Calculated properties

BaSrCaReS6 in I-4; PBE; calculated band gap: 0.00 eV
RhAl3 in Pm-3m, (111) surface, 8.9 Å film; PBEsol; mean distance to the nearest neighbour: 2.627 Å; distance between the film's outermost nuclei: 6.884 Å; shortest distance between two atoms: 2.581 Å
GaAlAsSb in #156; PBEsol; volume: 25.7 Å³ per atom
ScP in #194; r2SCAN; density of states within about 0.2 eV of the Fermi level: 0.122 states/eV per atom
WMoS2Se2 in #156, neutral Se_W center, 24 atoms per supercell, pure elements as reference; optB88-vdW (remark: doubtful: it includes the strain energy of another functional's geometry); defect formation energy: 5.95 eV
CaMgSiCO6 in #146; PBEsol (remark: doubtful); hole mass (harmonic mean over directions): 6.938 m_e
fluorite CdF2(111) slab, 19.0-Å-thick slab; PBEsol+D3(BJ); ionization potential: 8.30 eV [experimental value: CdF2 (Fm-3m): ionisation energy 11.7 eV (photoemission threshold, UPS)]
Sr2HfZrO6(100) slab in #87, 11.5-Å-thick slab; SevenNet-0 (machine-learned potential); surface energy: 1.08 J/m²
CoPtSi4(11-20) slab in #166, 7.8-Å-thick slab; r2SCAN; work function: 5.12 eV
Hf2Sn2Se3S5 in #8, ultrathin sheet, layer count 1; rVV10 (remark: doubtful); ionization potential: 6.37 eV
orthorhombic FeS2, Se_S center, 1 of 16 replaced; LDA; lattice constant a: 4.373 Å; lattice constant b: 5.333 Å; lattice constant c: 3.339 Å; mean distance from the doped site to its 4 nearest neighbours: 2.275 Å; change in volume per atom: 1.387 %
TaNbSe8 in P422; PBE (remark: doubtful: it includes the strain energy of another functional's geometry); energy of formation: -0.50 eV per atom
β-MgCl2 in P-3m1, under +1% of biaxial strain in the (0001) plane; rVV10; lattice constant a: 3.693 Å; lattice constant c: 5.746 Å [experimental value: unstrained MgCl2 (P-3m1): a = 3.641, c = 5.927 Å (diffraction)]
Pb2SSe in #166; PBEsol; energy of formation: -0.54 eV per atom
CoNi3Si4 in #6, Al_Si center (site 3 of 4), 1 of 16 replaced; r2SCAN; density of states within about 0.4 eV of the Fermi level: 0.275 states/eV per atom
MgCdZnO3 in P3m1; PBEsol; lowest optical phonon at the zone centre (negative if imaginary): 103.8 cm⁻¹